With hybrid DFT (HSE06), we obtain for ordered Hf0.5Ti0.5O2 in P2_12_12, No. 18 a V/N of 11.2 Å³ per atom.

Calculations on HgGa4Sb4Te in R3m with hybrid DFT (HSE06) yield a V/N of 30.1 Å³ per atom.

Experimentally, Ba4 O9 Ta2 (P63/m) has a volume of 17.83 Å³/atom (diffraction). Calculations on Ba4 O9 Ta2 in P6_3/m, No. 176 with DFT (r2SCAN) yield a V/N of 17.7 Å³ per atom.

With DFT (r2SCAN), we obtain for V3Al2O in P4132 a V/N of 12.3 Å³ per atom.

Calculations on As4 Ga4 Hg1 Se1 in Imm2, No. 44 with r²SCAN+rVV10 yield a V/N of 23.6 Å³ per atom.

Calculations on ordered Mg0.8Hg0.2S in R3m, No. 160 with r²SCAN+rVV10 yield a V/N of 23.0 Å³ per atom.

Calculations on Mg3WN4 in Pmn21 with hybrid DFT (HSE06) yield a V/N of 12.8 Å³ per atom.

Calculations on BaCa3SiN4 in I41/a with hybrid DFT (HSE06) yield a V/N of 16.4 Å³ per atom.

Calculations on Al1 Cu1 Hg2 Te4 in I-4, No. 82 with hybrid DFT (HSE06) yield a V/N of 31.1 Å³ per atom.

With DFT (r2SCAN), we obtain for La1 Pd6 Sn4 in P-6m2, No. 187 a V/N of 19.5 Å³ per atom.

Calculations on C1 N3 Ti4 in I4/mmm, No. 139 with r²SCAN-L yield a V/N of 9.7 Å³ per atom.

Calculations on Ca1 O8 V2 Zr1 in I-4m2, No. 119 with DFT (r2SCAN) yield a V/N of 12.6 Å³ per atom.